PET-OMat-S (machine-learned potential) predicts that Ge3 N8 Pb1 Si1 Sn1 in No. 6 has a lowest optical phonon frequency at Γ (imaginary shown as negative) of -71.76 1/cm.
PBEsol predicts that antifluorite dirubidium sulfide in No. 225 has a volume per atom of 38 Å³ per atom. In the lab, it shows a volume of 37.31 Å³/atom (diffraction).
SCAN gives rock-salt titanium(III) nitride a volume per atom of 9 Å³ per atom. Experimentally, it has a volume of 9.49 Å³/atom (diffraction).
MACE-MPA-0 (machine-learned potential) predicts that Ge1 Si3 Ta1 Ti3 in No. 25 (biaxial ε∥ = +2.4%, (001) plane) has an elastic strain energy of 5.855 meV/atom and an average in-plane stress (tensile positive) of 2.449 GPa.
r²SCAN gives CdZnS2 (cadmium zinc sulfide) in No. 160 (uniaxial [0001] strain of -0.8%) a CBM effective mass of 0.17 m_0.
MACE-MPA-0 (machine-learned potential) gives Co2MoVP4 in P-6m2 a C44 of 145.3 GPa.
PBE predicts that AuGaO2 (gold gallium oxide) in No. 99 has a calculated energy gap of 0.0 eV.
MACE-MPA-0 (machine-learned potential) predicts that NiLiF3 in Pm-3m has an isotropic shear modulus μ (Hill approximation) of 41.16 GPa, a Hill Young's modulus EH of 107.8 GPa, a C11 of 170.5 GPa, a C12 of 56.43 GPa, a C44 of 33.01 GPa and a Poisson's ratio from the Hill-averaged bulk and shear moduli of 0.310.
PBE gives Ge1 O4 Si1 in No. 20 (remark: doubtful: it includes the strain energy of another functional's geometry) a formation energy from the elements of -2.1 eV atom⁻¹.
LDA gives InGa2P3 in P63mc a calculated smallest valence-to-conduction band gap at the same k-point of 0.824 eV.
EAM (force field) predicts that fluorite-type platinum dialuminide has a C11 of 132.5 GPa, a C12 of 112.2 GPa and a C44 of -21.99 GPa.
rev-vdW-DF2 predicts that intermetallic CoAgNi in No. 156 (uniaxial [0001] strain of -1.5%) (remark: doubtful) has a net magnetization of 0.0 μ_B/atom.
PET-MAD-S 1.6 (machine-learned potential) predicts that S1 Se1 Zn2 in No. 8 has a volume per atom of 21 Å³ per atom.
PBE gives Y2Co12As7 in P-6 a formation energy from the elements of -0.5 eV atom⁻¹.
LDA predicts that B1 indium mononitride (keeping the HfN lattice) has a Poisson's ratio from the Hill-averaged bulk and shear moduli of 0.282, a polycrystalline P-wave velocity of 7.290 km s⁻¹, a polycrystalline transverse sound velocity of 4.017 km s⁻¹ and an elastic Debye temperature θD of 596.8 K. Experiment gives unstrained InN (P63mc) a Debye temperature of 660 K (calorimetric, fit over narrow temperature range, heat capacity Debye fit).
optB88-vdW gives Pt1 S2 Se2 Zr1 in No. 156 (remark: doubtful: it includes the strain energy of another functional's geometry) a formation energy from the elements of -1.0 eV atom⁻¹.